- monoclinic Ta$_5$Zr (P2/m): EAM (force field) maximum phonon frequency at Γ (simulation cell) 209.8 cm^-1
- zinc blende ZnSe: DFT (r2SCAN) maximum phonon frequency at Γ (simulation cell) 210.0 cm^-1
- monoclinic Y$_5$B (C2/m): SevenNet-l3i5 (machine-learned potential) maximum phonon frequency at Γ (simulation cell) 367.5 cm^-1
- hexagonal W$_3$MoTe$_8$ (P$\bar{6}$m2): r²SCAN+rVV10 maximum phonon frequency at Γ (simulation cell) 278.2 cm^-1, excess enthalpy over a mechanical mixture of P$\bar{6}$m2 MoTe$_2$ and P$\bar{6}$m2 WTe$_2$ -1.009 meV atom⁻¹
- monoclinic SnHgAg$_2$SeS$_3$ (Cm): DFT-PBEsol maximum phonon frequency at Γ (simulation cell) 321.3 cm^-1, excess enthalpy over a mechanical mixture of I$\bar{4}$2m Ag$_2$HgSnS$_4$ and I$\bar{4}$2m Ag$_2$HgSnSe$_4$ 0.967 meV atom⁻¹
- hexagonal WGe$_2$ (P6$_2$22): hybrid DFT (HSE06) maximum phonon frequency at Γ (simulation cell) 261.4 cm^-1
- tetragonal Ga$_2$CO (P$\bar{4}$m2): AM05 maximum phonon frequency at Γ (simulation cell) 747.8 cm^-1
- rhombohedral Bi$_2$BaB$_2$O$_7$ (R32): r²SCAN+D3(BJ)-ATM maximum phonon frequency at Γ (simulation cell) 918.3 cm^-1
- rhombohedral Ga$_3$Cs$_3$Sb$_2$AsH$_3$ (R3): DFT (r2SCAN) maximum phonon frequency at Γ (simulation cell) 1641 cm^-1, excess enthalpy over a mechanical mixture of P3m1 CsGaSbH and P3m1 CsGaAsH 0.578 meV atom⁻¹
- tetragonal InAu$_2$Y$_3$ (P4/mmm): SevenNet-0 (machine-learned potential) maximum phonon frequency at Γ (simulation cell) 147.4 cm^-1
- tetragonal PbSnAcKSe$_4$ (I$\bar{4}$m2): PET-MAD-S 1.6 (machine-learned potential) maximum phonon frequency at Γ (simulation cell) 199.5 cm^-1
- wurtz-stannite Cu$_2$MnSiS$_4$: DFT (r2SCAN) maximum phonon frequency at Γ (simulation cell) 512.1 cm^-1, maximum site-projected spin moment 4.320 μ_B [experiment: ordered moment 4.1 μB (for Mn, 2 K, neutron powder diffraction)]
- monoclinic SnPbSeTe (P2$_1$/m): DFT-PBEsol (remark: doubtful: differences from other cells or methods may come from unequal k-meshes, smearings or other settings) maximum phonon frequency at Γ (simulation cell) 122.3 cm^-1
- monoclinic AlNaSeS (C2): DFT (r2SCAN) maximum phonon frequency at Γ (simulation cell) 487.8 cm^-1, excess enthalpy over a mechanical mixture of C2/c NaAlSe$_2$ and C2/c NaAlS$_2$ 5.828 meV atom⁻¹
- orthorhombic Zn$_4$Ca$_2$Si$_3$Ge (Amm2): PET-MAD-S 1.6 (machine-learned potential) maximum phonon frequency at Γ (simulation cell) 424.8 cm^-1
- orthorhombic SnCdCu$_2$Te$_2$S$_2$ (Fmm2): DFT (r2SCAN) maximum phonon frequency at Γ (simulation cell) 292.9 cm^-1, excess enthalpy over a mechanical mixture of I$\bar{4}$2m Cu$_2$CdSnTe$_4$ and I$\bar{4}$2m Cu$_2$CdSnS$_4$ 46.89 meV atom⁻¹
- monoclinic In$_2$Al$_2$PAs$_3$ (C2/m): PET-OMat-S (machine-learned potential) maximum phonon frequency at Γ (simulation cell) 240.9 cm^-1, excess enthalpy over a mechanical mixture of C2/m In$_4$PAs$_3$ and C2/m Al$_4$PAs$_3$ 23.99 meV atom⁻¹
- tetragonal Zn$_2$SSe (I$\bar{4}$2d): DFT (r2SCAN) maximum phonon frequency at Γ (simulation cell) 311.6 cm^-1
- cubic InAgTi (F$\bar{4}$3m): PET-MAD-S 1.6 (machine-learned potential) maximum phonon frequency at Γ (simulation cell) 218.8 cm^-1
- HgTe (P42/mnm): PET-MAD-S 1.6 (machine-learned potential) maximum phonon frequency at Γ (simulation cell) 139.5 cm^-1
- trigonal ZnAs$_2$ (P$\bar{3}$m1): DFT-PBEsol maximum phonon frequency at Γ (simulation cell) 195.6 cm^-1
- monoclinic SnGe$_4$ (C2/m): PET-OMAD-S (machine-learned potential) maximum phonon frequency at Γ (simulation cell) 269.7 cm^-1
- cubic Ga$_4$P$_3$N (Pm$\bar{3}$m): MACE-MPA-0 (machine-learned potential) maximum phonon frequency at Γ (simulation cell) 231.1 cm^-1
- MgZnS2 (Cm): DFT-PBEsol maximum phonon frequency at Γ (simulation cell) 355.5 cm^-1
- tetragonal BaSiClF$_5$ (I4mm): DFT (r2SCAN) maximum phonon frequency at Γ (simulation cell) 741.9 cm^-1
- monoclinic Bi$_3$Rb$_2$CsTe$_2$SSe$_3$ (Cm): DFT (r2SCAN) maximum phonon frequency at Γ (simulation cell) 211.9 cm^-1, excess enthalpy over a mechanical mixture of Cm Cs$_3$Bi$_3$Te$_2$SSe$_3$ and Cm Rb$_3$Bi$_3$Te$_2$SSe$_3$ 2.381 meV atom⁻¹
- CdHOF (Pmn21): DFT (r2SCAN) maximum phonon frequency at Γ (simulation cell) 3548 cm^-1
- rhombohedral AlRuCl$_6$ (R$\bar{3}$m), +1% axial strain in the [0001] direction: rVV10 (remark: not the ground state; doubtful: the run may have ended in a false, metastable or unconverged electronic or spin state) maximum phonon frequency at Γ (simulation cell) 396.1 cm^-1
- monoclinic Rb$_2$HOCl (P2$_1$/m): r²SCAN+D3(BJ)-ATM maximum phonon frequency at Γ (simulation cell) 3774 cm^-1
- tetragonal HfO$_2$: DFT (r2SCAN) maximum phonon frequency at Γ (simulation cell) 675.9 cm^-1
- monoclinic AcCsSeS (P2/m): DFT (r2SCAN) maximum phonon frequency at Γ (simulation cell) 216.7 cm^-1, excess enthalpy over a mechanical mixture of R$\bar{3}$m CsAcS$_2$ and R$\bar{3}$m CsAcSe$_2$ 8.279 meV atom⁻¹
- monoclinic AgPt$_4$ (C2/m): EAM (force field) maximum phonon frequency at Γ (simulation cell) 217.3 cm^-1